Calculated properties

compound; space group; system; functional; remark; result; measured
GaAl2P2As; Cm, no. 8; neutral vacancy on the As sublattice, 36-atom cell, from the pure elements; hybrid DFT (HSE06); doubtful: it includes the strain energy of another functional's geometry; defect formation enthalpy ΔH_f 4.42 eV; -
(11-20)-oriented KYO2 surface; P6_3/mmc, no. 194; 8.6 Å film; N12-SX; -; conduction band minimum below the vacuum level 1.02 eV; -
(110)-oriented NbWMo2 surface; F-43m, no. 216; 4.5 Å film; r2SCAN+SOC; -; surface energy σ 2.94 J/m2; -
ZrTi3Ge2; Fmm2, no. 42; -; hybrid DFT (HSE06); -; mean atomic volume 17.1 Å³ per atom; -
Ga6P5Sb; Cm, no. 8; -; hybrid DFT (HSE06); -; "unit cell dimension a 6.806 Å; b-axis length 11.79 Å; lattice constant c 6.879 Å; ρ_calc 4.425 g cm⁻³; avg. NN distance r_NN 2.332 Å; lattice parameter β (conventional cell) 109.1 deg"; -
LiO; C2/m; -; AM05; -; theoretical electronic band gap 2.51 eV; LiO (P63/mmc): optical gap = 3.0 eV (powder, 295 K, UV/Vis diffuse reflectance)
high tridymite (SiO2); -; -; MS2; -; electron effective mass 0.60 m_0; SiO2 (amorphous): electron mass = 0.5 m_e (film, tunnelling effective mass, thermally grown thin oxide, Fowler-Nordheim tunnelling)
Cd3Mg2ZnSe5Te; Cm, no. 8; -; DFT-PBEsol; -; mean atomic volume 27.5 Å³ per atom; -
(11-20)-oriented LaScSe2 surface; R-3m, no. 166; 11.9 Å film; DFT (LDA); doubtful: it includes the strain energy of another functional's geometry; surface energy σ 1.02 J/m2; -
Ta2W4Mo; R-3m, no. 166; neutral H interstitial defect, 28-atom cell; SG4; -; DOS near E_F (about ±0.4 eV) 0.387 states/eV per atom; -
GeSe; R-3m, no. 166; 2D form, 4 layers; rVV10; -; ionization energy 4.86 eV; GeSe (orthorhombic layered, Pnma): ionisation energy = 5.48 eV (XPS)
Ta3W4Cr; P4/mmm; Mo substituting for W (14-fold site), 1 in 16; r2SCAN+SOC; -; DOS near E_F (about ±0.4 eV) 0.561 states/eV per atom; -
Ti8FeCoRh2; I4/mmm; -; DFT (r2SCAN); -; ΔH_f -0.41 eV/atom; -
(110)-oriented BaMg3 surface; Fm-3m, no. 225; 11.0 Å film; DFT-PBEsol; -; work function Φ 2.65 eV; -
Hf3TiS5Se3; Cm, no. 8; -; mBEEF; -; reciprocal of the direction-averaged inverse hole effective mass 0.401 m_0; -
C15 TaCo2; Fd-3m, no. 227; substitutional Ti impurity at the Co site, 25% Ti; PBEsol+DMFT; -; "max. long-lived d moment (PM state) 0.159 μ_B; max. instantaneous d moment 1.615 μ_B"; -
W4MoS6Te4; Cm, no. 8; -; PET-MAD-S 1.6+D3(BJ) (machine-learned potential); -; lowest zone-center optical phonon frequency (negative if imaginary) 48.30 1/cm; -
WRh3; C2/m; -; r2SCAN+D3(BJ); -; DOS near E_F (about ±0.4 eV) 0.677 states/eV per atom; -
(10-10)-oriented Cu5Si surface; P-62m, no. 189; 15.2 Å film; DFT (r2SCAN); -; surface energy σ 1.63 J/m2; -
(11-20)-oriented Zr4SiC2P surface; P-6m2, no. 187; 8.4 Å film; HSE12; doubtful: it includes the strain energy of another functional's geometry; surface energy σ 2.08 J/m2; -
CrB-type ZrSi; -; substitutional Ni impurity at the Si site, 1 in 12; DFT (r2SCAN); -; substitution energy E_sub 0.69 eV; -
Th2S2SeH2; -; substitutional Bi impurity at the Se site in a sheet, 1 in 4; DFT-PBEsol; -; work function Φ 6.55 eV; -
LTO La2CuO4; -; substitutional Sc impurity at the La site, 1 in 8; hybrid DFT (HSE06); doubtful: it includes the strain energy of another functional's geometry; substitution energy E_sub 0.56 eV; -
SnGe9; I-4m2, no. 119; neutral vacancy on the Ge sublattice (site 5 of 5), 30-atom cell, Ge-rich; DFT (LDA); -; defect formation enthalpy ΔH_f 1.80 eV; -